Simulation summary

[revTPSS] alunite (KAl3S2O14H6): elastic constant C33 = 57.4 GPa, elastic constant C44 = 36.5 GPa, elastic constant C66 = 65.3 GPa
[vdW-DF2] NaCl-type ytterbium arsenide: lattice constant a = 5.986 Å [measured: a = 5.698 Å (NaCl type)]
[PBE+D3] bismuth orthosilicate (I-43d): electronic permittivity = 4.29
[HSEsol] garnet-type Al2Co3Si3O12: calculated band gap = 4.85 eV
[r2SCANh] NaCaB5O6(OH)6·5H2O (P-1): calculated band gap = 6.76 eV
[r²SCAN] HfAu2 intermetallic (I4/mmm): energy of formation = -0.61 eV per atom
[B3LYP] Li2Pd3B (P4332): lattice constant a = 6.863 Å [measured: a = 6.7 Å (polycrystal, electron diffraction)]
[CAM-B3LYP] orthorhombic zinc monoantimonide (Pbca), at the r2SCAN geometry: calculated least direct gap = 3.04 eV
[BLYP] InTi2C MAX phase: energy of formation = -0.62 eV per atom
[r2SCAN+rVV10] iron(II) bromide (P-3m1): cohesive energy = 3.33 eV per atom [measured: cohesive energy 3.09 eV per atom (heats of formation)]
[AM05] ThSi2 (P6/mmm): volume = 19.8 Å³ per atom [measured: volume 20.38 Å³/atom (diffraction)]
[r²SCAN] In2Te3 (Imm2): lattice constant a = 4.417 Å, lattice constant b = 13.321 Å, lattice constant c = 6.348 Å
[QSGW] barium mercury selenide (BaHgSe2) (Pmc2_1), geometry optimized at the r²SCAN+rVV10 level: calculated band gap = 2.15 eV [measured: band gap 1.56 eV (optical diffuse reflectance spectroscopy)]
[RPBE] A15 V3Ge (Pm-3n): lattice constant a = 4.799 Å [measured: a = 4.769 Å (beta-W type (A15), X-ray diffraction)]
[PBE, Reuss's bound, as under hydrostatic pressure] brucite magnesium hydroxide (P-3m1): bulk modulus = 28 GPa [measured: bulk modulus 41.5 GPa (brucite, 298 K)]
[rVV10] Cd3As2 (I41/acd): energy of formation = -0.06 eV per atom [measured: formation enthalpy -56.01 kJ/mol (emf of a molten-salt cell)]